Q: What does HSE give for Cs2TeAt4I2 (I4/mmm)?
A: The computed minimum vertical gap between the valence and conduction bands is 1.60 eV.

Task: estimate the HSE result for Sn2TlCsTe6 (P1).
Answer: computed minimum vertical gap between the valence and conduction bands 1.51 eV

Task: estimate the HSE result for HfS3 (P2_1/m).
Answer: computed minimum vertical gap between the valence and conduction bands 2.02 eV
When HfS3 (monoclinic ZrSe3-type, P21/m) is measured, the smallest direct gap is 2.3 eV (nanostructure, UV-vis-NIR absorption).

Task: estimate the HSE result for Li2SiTeO6 (R3).
Answer: computed minimum vertical gap between the valence and conduction bands 4.49 eV